{"formula": "LiLa2FeO6", "sg": "R-3, No. 148", "case": "substitutional Cr impurity at the Fe site (CrFe), on 1 of 4 sublattice sites", "xc": "hybrid DFT (HSE06)", "remark": "not the ground state", "calculated largest gap near EF [eV]": 2.387, "calculated energy gap between occupied and unoccupied states [eV]": 2.387, "total magnetization of the cell [μB]": 10, "highest spin magnetic moment among all atomic sites [μB]": 2.715}
{"formula": "CaV2O6", "sg": "C2/c, No. 15", "case": "substitutional Sn impurity at the vanadium site (Sn_{V}), on 1 of 8 sublattice sites", "xc": "r²SCAN+rVV10", "remark": "doubtful", "calculated largest gap near EF [eV]": 2.037}
{"formula": "Ga3Al2As5", "sg": "Cm", "case": "Sn substituting for Ga (site 2 of 2), 1 in 9", "xc": "DFT (PBEsol)", "calculated largest gap near EF [eV]": 0.683, "calculated energy gap between occupied and unoccupied states [eV]": 0.000, "expt.": "Al0.40Ga0.60As (alloy, F-43m): band gap 1.92 eV (film, 296 K, band-edge photoluminescence peak energy, composition by AES)"}
{"formula": "KHgC2N2I", "sg": "Cmcm, No. 63", "case": "substitutional In impurity at the Hg site (InHg), on 1 of 6 sublattice sites", "xc": "hybrid DFT (HSE06)", "calculated largest gap near EF [eV]": 2.664, "calculated energy gap between occupied and unoccupied states [eV]": 0.000}
{"formula": "tetragonal BaTiO3", "sg": "P4mm, No. 99", "xc": "r²SCAN+SOC", "calculated largest gap near EF [eV]": 2.228, "calculated energy gap between occupied and unoccupied states [eV]": 2.228, "expt.": "band gap 3.2 eV (tetragonal)"}
{"formula": "LaBiO4", "sg": "P21/c, No. 14", "case": "substitutional Hf impurity at the Bi site (HfBi), on 1 of 4 sublattice sites", "xc": "hybrid DFT (HSE06)", "calculated largest gap near EF [eV]": 1.965, "calculated energy gap between occupied and unoccupied states [eV]": 1.749, "total magnetization of the cell [μB]": 1, "highest spin magnetic moment among all atomic sites [μB]": 0.785}
{"formula": "NaBC", "sg": "P-6m2, No. 187", "case": "substitutional Ge impurity at the B site (GeB), on 1 of 12 sublattice sites", "xc": "hybrid DFT (HSE06)", "calculated largest gap near EF [eV]": 0.738, "calculated energy gap between occupied and unoccupied states [eV]": 0.000}
{"formula": "Ba2Sc2O5", "sg": "P4/mmm", "xc": "N12", "calculated largest gap near EF [eV]": 1.722, "calculated energy gap between occupied and unoccupied states [eV]": 1.722}
{"formula": "scheelite-type SrMoO4", "case": "substitutional Ag impurity at the Sr site (AgSr), on 1 of 4 sublattice sites", "xc": "hybrid DFT (HSE06)", "calculated largest gap near EF [eV]": 3.278, "calculated energy gap between occupied and unoccupied states [eV]": 1.409, "total magnetization of the cell [μB]": 1, "highest spin magnetic moment among all atomic sites [μB]": 0.499}
{"formula": "tetradymite-type Bi2Te2Se", "sg": "R-3m", "case": "Sc substituting for Bi, 1 in 14", "xc": "hybrid DFT (HSE06)", "calculated largest gap near EF [eV]": 1.060, "calculated energy gap between occupied and unoccupied states [eV]": 1.060, "expt.": "undoped Bi2Te2Se (R-3m): band gap 0.3 eV"}
{"formula": "wurtzite ZnO", "sg": "P63mc", "case": "Se substituting for O, 1 in 24", "xc": "r²SCAN+D3(BJ)", "calculated largest gap near EF [eV]": 1.186, "calculated energy gap between occupied and unoccupied states [eV]": 1.186, "expt.": "undoped ZnO (P63mc): band gap 3.2 eV (300 K)"}
{"formula": "Mg3Sn5O8", "sg": "Pm, No. 6", "xc": "HSE06+D3(BJ)", "calculated largest gap near EF [eV]": 1.171, "calculated energy gap between occupied and unoccupied states [eV]": 1.171}
{"formula": "RuAl2", "sg": "I4/mmm", "xc": "HISS+SOC", "calculated largest gap near EF [eV]": 0.727, "calculated energy gap between occupied and unoccupied states [eV]": 0.727, "expt.": "RuAl2 (Fddd): band gap 0.3 eV (polycrystal, 95% dense, Arrhenius fit of resistivity above 500 K)"}
{"formula": "stannite-type Cu2CdGeTe4", "case": "substitutional Ti impurity at the Cu site (TiCu), on 1 of 8 sublattice sites", "xc": "hybrid DFT (HSE06)", "remark": "doubtful: the moment doesn't fit the electron count, so bands are partly filled on this k-mesh", "calculated largest gap near EF [eV]": 0.618, "calculated energy gap between occupied and unoccupied states [eV]": 0.000, "total magnetization of the cell [μB]": 2.25, "highest spin magnetic moment among all atomic sites [μB]": 1.608}
{"formula": "CsH4AlO2F4", "sg": "C2/c, No. 15", "case": "neutral vacancy on the H sublattice (VH) (site 2 of 2), cell size N_atoms = 24", "xc": "r²SCAN+D3(BJ)-ATM", "calculated largest gap near EF [eV]": 5.506, "calculated energy gap between occupied and unoccupied states [eV]": 1.782}
{"formula": "LiC2O2", "sg": "C2/m, No. 12", "case": "substitutional P impurity at the C site (PC) (site 2 of 2), on 1 of 20 sublattice sites", "xc": "DFT (r2SCAN)", "calculated largest gap near EF [eV]": 1.171, "calculated energy gap between occupied and unoccupied states [eV]": 1.171}
{"formula": "SiP2", "case": "substitutional S impurity at the P site (SP) (site 2 of 4) in a sheet, on 1 of 32 sublattice sites", "xc": "hybrid DFT (HSE06)", "calculated largest gap near EF [eV]": 1.943, "calculated energy gap between occupied and unoccupied states [eV]": 0.000}
{"formula": "ZrSn2SSe5", "sg": "Cm, No. 8", "case": "substitutional N impurity at the S site (NS), with 16.7% nitrogen", "xc": "r²SCAN+D3(BJ)", "calculated largest gap near EF [eV]": 0.440, "calculated energy gap between occupied and unoccupied states [eV]": 0.000}
{"formula": "ZrGeO4", "sg": "I41/amd, No. 141", "xc": "HSEsol", "calculated largest gap near EF [eV]": 6.261, "calculated energy gap between occupied and unoccupied states [eV]": 6.261}
{"formula": "ZrSe3", "sg": "P21/m, No. 11", "xc": "BEEF-vdW", "calculated largest gap near EF [eV]": 0.439, "calculated energy gap between occupied and unoccupied states [eV]": 0.439, "expt.": "optical gap 1.25 eV (ZrSe3 type)"}
{"formula": "Rb2Ag2ZrSe2Te2", "sg": "C2, No. 5", "case": "neutral vacancy on the Se sublattice (VSe), cell size N_atoms = 36", "xc": "hybrid DFT (HSE06)", "calculated largest gap near EF [eV]": 2.179, "calculated energy gap between occupied and unoccupied states [eV]": 2.179}
{"formula": "K2NiF4-type Ca2SiO4", "sg": "I4/mmm, No. 139", "case": "substitutional Se impurity at the Si site (SeSi), on 1 of 5 sublattice sites", "xc": "DFT (PBEsol)", "calculated largest gap near EF [eV]": 3.600, "calculated energy gap between occupied and unoccupied states [eV]": 3.600}
{"formula": "Ga3AlNP3", "sg": "P3m1", "xc": "hybrid DFT (HSE06)", "calculated largest gap near EF [eV]": 0.308, "calculated energy gap between occupied and unoccupied states [eV]": 0.308}
{"formula": "Zn7S4Se3", "sg": "R3, No. 146", "case": "substitutional I impurity at the Se site (ISe), on 1 of 6 sublattice sites", "xc": "DFT (r2SCAN)", "calculated largest gap near EF [eV]": 2.178, "calculated energy gap between occupied and unoccupied states [eV]": 0.000}